Task: estimate the MACE-MPA-0 (machine-learned potential) result for AlInO3 (#161).
Answer: elastic stiffness coefficient c44 84.45 GPa, VRH Poisson's ratio 0.269, polycrystalline longitudinal sound velocity 6.956 km/s, polycrystalline shear wave velocity 3.909 km/s and elastic-constant Debye temperature T_D 590.4 K

Q: What does DFT-PBE give for Zn3CuO4 (#8)?
A: The volumetric mass density is 5.462 g/cc, the mean NN distance is 1.986 Å, the unit-cell edge length a is 12.03 Å, the b is 3.265 Å, the unit-cell parameter c is 5.680 Å and the β (conventional cell) is 118.1 degrees.

Task: estimate the revTPSS result for tetragonal dichromium boride.
Answer: electronic DOS in a window of about ±0.2 eV centered on the Fermi energy 0.837 states/eV per atom

Q: What does DFT-PBEsol give for SiGe3 (R3m)?
A: The calculated band gap is 0.3 eV.

Q: What does r²SCAN+rVV10 give for HfSeTe (#187) (biaxially strained by -1.5% in the (0001) plane, cell otherwise fixed)?
A: The electronic DOS in a window of about ±0.2 eV centered on the Fermi energy is 0.262 states/eV per atom.

Q: What does MACE-MPA-0+D3(BJ) (machine-learned potential) give for GeSiO4 (#164) (at p = 4 GPa)?
A: The cell volume per atom is 18 Å³ per atom.

Q: What does rVV10 give for orthorhombic germanium selenide ((100) plane strained biaxially by -1%)?
A: The cell volume per atom is 25 Å³ per atom.
Measurements on unstrained GeSe (Pnma) find a volume of 22.91 Å³/atom (diffraction).

Task: estimate the PET-OMAD-S (machine-learned potential) result for zincblende cadmium sulphide (uniaxially strained by -1.5% along [001]).
Answer: E(ε) − E(0) 0.409 meV atom⁻¹ and axial stress under uniaxial loading (tensile positive) -0.356 GPa

Q: What does WC give for LaCsCl4 (#166) (at p = 3 GPa) (remark: without LO-TO splitting)?
A: The highest optical phonon frequency at Γ is 268 cm^-1.

Q: What does DFT-PBE give for Sr2ZrHfO6 (Amm2) (at 4 GPa)?
A: The largest O–ligand distance in the first coordination shell is 2.092 Å and the change in cell volume is -2.526 %.

Task: estimate the DFT-r2SCAN result for WC-type zirconium monosulfide (remark: doubtful).
Answer: electronic DOS in a window of about ±0.2 eV centered on the Fermi energy 0.083 states/eV per atom

Q: What does DFT-HSE06 give for a 2D form of copper(II) fluoride (lattice fixed to that of AgF2)?
A: The total magnetic moment per atom is 0.3 Bohr magnetons per atom.

Q: What does DFT-PBE give for chalcopyrite ZnGeP2 (I-42d) (-3% biaxial strain in the (001) plane)?
A: The cell volume per atom is 20 Å³ per atom.
As measured, unstrained ZnGeP2 (I-42d) has a volume of 20.05 Å³/atom (diffraction).

Q: What does PBE+D3(BJ) give for Ga6N5P (#187)?
A: The cell volume per atom is 17 Å³ per atom.

Task: estimate the HSE06@PBE result for Y2GaN3 (#156).
Answer: calculated band gap 2.0 eV

Task: estimate the rigid-ion Morse (force field) result for ilmenite-type zinc metagermanate (#148).
Answer: cell volume per atom 10 Å³ per atom

Q: What does PW91 give for CdLi2SiTe4 (#82) (shear strain of +4.5% between the [100] and [001] directions)?
A: The harmonic mean of the directional hole effective masses is 0.417 mₑ.

Q: What does RPBE give for AlNiRuTi (#99) (remark: doubtful)?
A: The mean magnitude of the group velocity on the Fermi surface is 3.565 10⁵ m/s.

Q: What does DFT-PBE give for Ni2CoFe (#25) (uniaxially strained by +0.5% along [001])?
A: The total magnetic moment per atom is 1.4 Bohr magnetons per atom.

Q: What does DFT-PBE give for Sn4Cu3Pt (#10)?
A: The electronic DOS in a window of about ±0.2 eV centered on the Fermi energy is 0.358 states/eV per atom, the G_H is 33.89 GPa and the Young's modulus E in the Hill approximation is 89.94 GPa.

Q: What does HSE06@PBE give for ZnMgTe2 (#160) (uniaxially strained by -1.5% along [11-20])?
A: The calculated lowest direct band-gap energy E_dir is 2.138 eV.

Task: estimate the DFT-PBE result for PtCs2C2 (#164) (uniaxially strained by +1.5% along [0001]).
Answer: cell volume per atom 30 Å³ per atom
Experimentally, unstrained PtCs2C2 (P-3m1) has a volume of 28.71 Å³/atom (diffraction).

Q: What does DFT-PBEsol give for cesium chromium tribromide (#12)?
A: The volumetric mass density is 4.614 g/cc, the mean NN distance is 2.800 Å, the unit-cell edge length a is 12.96 Å, the b is 7.456 Å, the unit-cell parameter c is 6.324 Å and the β (conventional cell) is 90.80 degrees.

Q: What does DFT-PBE give for IrRuNa4O6 (#5) (at p = 2 GPa)?
A: The total magnetic moment per atom is 0.2 Bohr magnetons per atom.